| Compound | Symmetry | Case | Method | Remark | Result | observed |
|---|---|---|---|---|---|---|
| NbNiGe | F-43m | - | HSE06 | - | computed band gap 0.00 eV | - |
| BrTeY | P4/nmm, #129 | - | vdW-DF-C09 | - | computed smallest direct gap 0.679 eV | - |
| Al2GaN3 | P6_3mc, #186 | -1% biaxial strain in the (0001) plane | HSE06+BSE | - | refractive index at 589 nm with excitons 2.258 | Al2GaN3 (alloy, P63mc): refractive index 2.176 (film, in the basal plane, prism coupling at 632.8 nm) |
| HfNb3Ru2Zn2 | I4mm | - | PET-OMAD-S (machine-learned potential) | - | formation energy -0.14 eV per atom | - |
| Be2S3SeZn2 | C2, #5 | - | BEEF-vdW | - | mean electron effective mass 0.30 electron masses | - |
| HfZrSe2Te2 | P-3m1 | - | optB88-vdW | without LO-TO splitting | highest zone-center phonon frequency 221 cm⁻¹ | - |
| LiMgGaO3 | Imm2 | - | PBEsol | - | static dielectric constant 14.8 | - |
| O2PdRb2 | Immm, #71 | - | HSE06 | - | computed band gap 3.00 eV | - |
| N4Sc2Ti3 | P-3m1, #164 | - | PET-OMAD-S (machine-learned potential) | doubtful: the cell is unstable against strain in DFT | elastic constant C44 95.61 GPa; Poisson's ratio (Hill average) 0.249; longitudinal speed of sound in a polycrystal 8.523 km/s; transverse speed of sound in a polycrystal 4.924 km/s; elastic Debye temperature 732.2 K | - |
| NaPS2 | C2/c | - | N12 | - | mean electron effective mass 0.53 electron masses | - |
| Y2ScRh3Ni3In3 | Imm2 | -0.5% biaxial strain in the (010) plane | PBEsol | - | density of states within about 0.4 eV of the Fermi level 0.653 states/eV per atom; energy relative to the unstrained cell 0.522 meV/atom; mean in-plane stress, positive in tension -1.027 GPa | - |
| Al3CuZn2 | P-3m1, #164 | - | MACE-MPA-0 (machine-learned potential) | - | formation energy 0.08 eV per atom | - |
| Ti2W5 | R-3m, #166 | - | PET-MAD-S 1.6 (machine-learned potential) | - | lowest optical phonon at the zone centre (negative if imaginary) 111.5 cm⁻¹ | - |
| AuTa5 | C2/m, #12 | - | LDA | - | density of states within about 0.2 eV of the Fermi level 0.830 states/eV per atom | - |
| CdLaScZn | F-43m, #216 | - | HSE06 | - | volume 25.0 Å³ per atom | - |
| Ir2Si | Fm-3m, #225 | - | PBEsol | - | formation energy -0.46 eV per atom | - |
| In2Al4P5Bi | P3m1 | - | HSE06 | - | computed smallest direct gap 0.517 eV | - |
| Co2Mg2O5Zn | Imm2, #44 | - | PBEsol+U | - | largest spin moment on one atom 2.511 μB | - |
| Ge2O7ScY | C2, #5 | - | r2SCAN | - | lattice constant a 6.824 Å; lattice constant b 8.824 Å; lattice constant c 4.885 Å; density 4.507 g/cm³; mean distance to the nearest neighbour 1.822 Å; β of the conventional cell 101.5 ° | - |
| Ag2O | Pnma | - | PBEsol | - | formation energy 0.03 eV per atom | Ag2O (Pn-3m): formation enthalpy -30.56 kJ/mol, or -0.1056 eV/atom (298 K) |
| strontium oxide | P6_3/mmc, #194 | started as wurtzite | RPA@r²SCAN | - | formation energy -2.94 eV per atom | SrO (Fm-3m): formation enthalpy -589 kJ/mol |
| NbW2C2N | Amm2 | - | HSE06 | - | density of states within about 0.2 eV of the Fermi level 0.066 states/eV per atom | - |
| CHfSbTi | P6_3mc, #186 | - | r²SCAN+rVV10 | - | volume 16.0 Å³ per atom | - |
| CaO5V2 | Pmmn, #59 | - | PBEsol | - | formation energy -2.66 eV per atom | - |